First-principles data

According to PBE, monoclinic Pt₂CoRuSi₄ in Pm has a density of 9.798 g/cm³, a mean distance to the nearest neighbour of 2.384 Å, a lattice constant a of 5.476 Å, a lattice constant b of 3.312 Å, a lattice constant c of 6.192 Å and a β of the conventional cell of 90.38 °.

At the PBE level, tetragonal SrCaCu₂S₄ in P4/mmm shows a density of 3.737 g/cm³, a mean distance to the nearest neighbour of 2.509 Å, a lattice constant a of 4.658 Å, a lattice constant c of 7.845 Å and a mean distance from the S site to its 2 nearest neighbours of 2.330 Å.

According to PBEsol, CdIn2Se4 in Ama2 has a density of 5.509 g/cm³, a mean distance to the nearest neighbour of 2.590 Å, a lattice constant a of 8.276 Å, a lattice constant b of 8.259 Å and a lattice constant c of 11.61 Å. As measured, CdIn2Se4 (tetragonal pseudocubic, P-42m) has a density of 5.54 g/cm³.

At the PBE level, rhombohedral MnTe in R3̄m shows a density of 6.281 g/cm³, a mean distance to the nearest neighbour of 2.890 Å, a lattice constant a of 4.080 Å, a lattice constant c of 10.04 Å and a mean distance from the Te site to its 6 nearest neighbours of 2.890 Å. When MnTe (hexagonal, P63/mmc) is measured, the density is 6.2 g/cm³.

At the PBE+D3(BJ) level, W3VS5Se3 in P3m1 shows a density of 7.650 g/cm³, a mean distance to the nearest neighbour of 2.424 Å, a lattice constant a of 3.199 Å, a lattice constant c of 24.49 Å and a mean distance from the W site to its 6 nearest neighbours of 2.451 Å.

At the r²SCAN level, orthorhombic LiTa₂O₅ in Pnma shows a density of 7.384 g/cm³, a mean distance to the nearest neighbour of 1.909 Å, a lattice constant a of 7.634 Å, a lattice constant b of 7.516 Å, a lattice constant c of 7.037 Å and a mean distance from the Ta site to its first shell of neighbours of 1.908 Å.

According to PBEsol, vacancy-ordered double perovskite K₂TiCl₆ in Fm3̄m (+1.6% [110] uniaxial strain) has a density of 2.436 g/cm³, a mean distance to the nearest neighbour of 2.577 Å, a shortest distance from Ti to its first shell of neighbours of 2.329 Å, a longest distance from Ti to its first shell of neighbours of 2.336 Å and a mean transverse strain of -0.432 %. Experimentally, unstrained K2TiCl6 (Fm-3m) has a density of 2.4 g/cm³ (298 K).

At the PBEsol level, tetragonal EuPb₃ in P4/mmm shows a density of 11.24 g/cm³ and a mean distance from the Pb site to its 12 nearest neighbours of 3.432 Å.

According to PBE, orthorhombic GaAl₂As₃ in Cmcm has a density of 4.206 g/cm³, a mean distance to the nearest neighbour of 2.470 Å, a lattice constant a of 4.298 Å, a lattice constant b of 22.18 Å, a lattice constant c of 5.774 Å and a mean distance from the As site to its first shell of neighbours of 2.548 Å.

According to PBEsol, rhombohedral Cd₂Zn₃O₅ in R3m has a density of 6.177 g/cm³, a mean distance to the nearest neighbour of 2.021 Å, a lattice constant a of 3.330 Å, a lattice constant c of 42.07 Å and a mean distance from the Cd site to its 4 nearest neighbours of 2.165 Å.

At the r²SCAN level, trigonal Si₅Ge₁₁ in P3m1 shows a density of 4.467 g/cm³, a mean distance to the nearest neighbour of 2.413 Å, a lattice constant a of 3.937 Å, a lattice constant c of 26.02 Å and a mean distance from the Si site to its 4 nearest neighbours of 2.410 Å.

According to PBEsol, monoclinic HfZrTi₂Se₈ in Pm has a density of 6.538 g/cm³, a mean distance to the nearest neighbour of 2.603 Å, a lattice constant a of 6.766 Å, a lattice constant b of 3.782 Å, a lattice constant c of 10.42 Å and a β of the conventional cell of 108.2 °.

At the PBE+D3(BJ) level, tetragonal CuSe in P4/nmm shows a density of 6.568 g/cm³, a mean distance to the nearest neighbour of 2.425 Å, a lattice constant a of 3.709 Å, a lattice constant c of 5.238 Å and a shortest distance from Cu to another atom of 2.425 Å. In the lab, CuSe (P63/mmc) shows a density of 5.99 g/cm³ (298 K).

At the PBEsol level, orthorhombic SrAgPO₄ in Cmcm shows a density of 4.959 g/cm³, a mean distance to the nearest neighbour of 1.792 Å, a lattice constant a of 5.906 Å, a lattice constant b of 9.409 Å, a lattice constant c of 7.002 Å and a mean distance from the Sr site to its 6 nearest neighbours of 2.475 Å.

At the PBE level, trigonal Sn₂SbAuSe₅ in P3m1 shows a density of 6.690 g/cm³, a mean distance to the nearest neighbour of 2.813 Å, a lattice constant a of 4.131 Å, a lattice constant c of 15.97 Å and a mean distance from the Se site to its first shell of neighbours of 2.995 Å.

At the PBEsol level, Ba2CoWO6 in Fm-3m shows a density of 7.895 g/cm³, a mean distance to the nearest neighbour of 2.131 Å, a lattice constant a of 8.021 Å and a mean distance from the Co site to its 6 nearest neighbours of 2.073 Å. In experiments on it, a = 8.106 Å (cubic double perovskite, rock-salt ordered, 300 K, neutron powder diffraction).

At the PBE level, trigonal IrNi₂Si₆ in P3̄m1 shows a density of 6.216 g/cm³, a mean distance to the nearest neighbour of 2.369 Å, a lattice constant a of 3.924 Å, a lattice constant c of 9.578 Å and a mean distance from the Ir site to its 8 nearest neighbours of 2.445 Å.

At the LDA level, cubic CdO in Fm3̄m shows a density of 8.448 g/cm³, a mean distance to the nearest neighbour of 2.328 Å, a lattice constant a of 4.656 Å and a mean distance from the Cd site to its 6 nearest neighbours of 2.328 Å. In experiments on CdO (Fm-3m), the density is 8.24 g/cm³ (halite structure, calculated from X-ray cell) and a = 4.7 Å.

According to rev-vdW-DF2, SnPb2Sb2Te6 in R3m has a density of 6.900 g/cm³, a mean distance to the nearest neighbour of 3.054 Å, a lattice constant a of 4.439 Å, a lattice constant c of 65.24 Å and a mean distance from the Pb site to its 3 nearest neighbours of 3.059 Å.

According to PBE, Pb5GeS4Se2 in C2/m has a density of 7.182 g/cm³, a mean distance to the nearest neighbour of 2.917 Å, a lattice constant a of 21.90 Å, a lattice constant b of 4.238 Å, a lattice constant c of 7.364 Å and a β of the conventional cell of 109.3 °.

According to PBEsol, Heusler MnPd₂Ge (under biaxial strain of +3% in the (001) plane) has a density of 9.844 g/cm³, a mean distance to the nearest neighbour of 2.656 Å, a shortest distance from Pd to its first shell of neighbours of 2.656 Å, a longest distance from Pd to its first shell of neighbours of 2.656 Å and a strain normal to the (001) plane of -5.608 %.

At the PBE level, monoclinic ZrTa₂C₃ in C2/m (C2/m atomic arrangement) shows a density of 11.52 g/cm³, a mean distance to the nearest neighbour of 2.252 Å, a lattice constant a of 5.567 Å, a lattice constant b of 9.636 Å, a lattice constant c of 5.576 Å and a β of the conventional cell of 109.5 °.

According to PBEsol, L12 Fe₃Ga (under biaxial strain of +0.75% in the (001) plane) has a density of 8.300 g/cm³, a mean distance to the nearest neighbour of 2.552 Å, a shortest distance from Ga to its first shell of neighbours of 2.552 Å, a longest distance from Ga to its first shell of neighbours of 2.578 Å and a strain normal to the (001) plane of -1.268 %.

According to PBEsol, cubic InMnF₄ in P4̄3m (remark: not the ground state) has a density of 3.808 g/cm³, a mean distance to the nearest neighbour of 1.976 Å, a lattice constant a of 4.750 Å and a mean distance from the Mn site to its 4 nearest neighbours of 1.936 Å.

According to LDA, trigonal SiGe₃ in P3m1 has a density of 4.766 g/cm³, a mean distance to the nearest neighbour of 2.395 Å, a lattice constant a of 3.921 Å, a lattice constant c of 12.88 Å and a mean distance from the Si site to its 4 nearest neighbours of 2.393 Å.

At the PBEsol level, wurtzite InSb shows a density of 5.671 g/cm³, a mean distance to the nearest neighbour of 2.821 Å, a lattice constant a of 4.598 Å, a lattice constant c of 7.566 Å and a mean distance from the Sb site to its 4 nearest neighbours of 2.823 Å. As measured, InSb (P63mc) has a = 4.571, c = 7.522 Å (nanostructure, X-ray diffraction). As measured, InSb (zincblende, F-43m) has a density of 5.7751 g/cm³ (300 K).

At the PBEsol level, rhombohedral Ge₂HfN₄ in R3m shows a density of 8.016 g/cm³, a mean distance to the nearest neighbour of 1.983 Å, a lattice constant a of 6.020 Å, a lattice constant c of 15.04 Å and a mean distance from the Hf site to its first shell of neighbours of 2.098 Å.

At the PBE level, orthorhombic HfMo₃N₄ in Cmmm shows a density of 10.27 g/cm³, a mean distance to the nearest neighbour of 2.186 Å, a lattice constant a of 6.125 Å, a lattice constant b of 8.756 Å, a lattice constant c of 3.149 Å and a mean distance from the Mo site to its 6 nearest neighbours of 2.193 Å.

At the r²SCAN level, tetragonal Th₃Si₂ in P4/mbm shows a density of 9.713 g/cm³, a mean distance to the nearest neighbour of 2.874 Å, a lattice constant a of 7.855 Å, a lattice constant c of 4.169 Å and a mean distance from the Si site to its first shell of neighbours of 2.498 Å. In the lab, Th3Si2 (P4/mbm) shows a density of 9.8 g/cm³ (D5a, calculated from lattice constants, X-ray) and a = 7.835, c = 4.154 Å (tetragonal).

At the rev-vdW-DF2 level, Sn2CTe2 in I4/mmm shows a density of 7.223 g/cm³, a mean distance to the nearest neighbour of 2.583 Å, a lattice constant a of 5.063 Å, a lattice constant c of 9.053 Å and a mean distance from the Sn site to its 2 nearest neighbours of 2.531 Å.

According to PBEsol, In in P6/mmm has a density of 7.232 g/cm³, a mean distance to the nearest neighbour of 3.050 Å, a lattice constant a of 3.159 Å, a lattice constant c of 3.050 Å and a mean distance from the In site to its 6 nearest neighbours of 3.123 Å. In the lab, In (face-centred tetragonal, I4/mmm) shows a density of 7.31 g/cm³ (293 K).

According to r2SCAN+D3(BJ), monoclinic AsS in C2/c has a density of 3.561 g/cm³, a mean distance to the nearest neighbour of 2.233 Å, a lattice constant a of 9.941 Å, a lattice constant b of 9.238 Å, a lattice constant c of 8.913 Å and a β of the conventional cell of 102.8 °. Experiment gives it a = 9.956, b = 9.308, c = 8.869 Å (single crystal, 298 K, single-crystal X-ray diffraction, on the paper's own axes). Experiment gives AsS (realgar, P21/c) a density of 3.56 g/cm³ (298 K).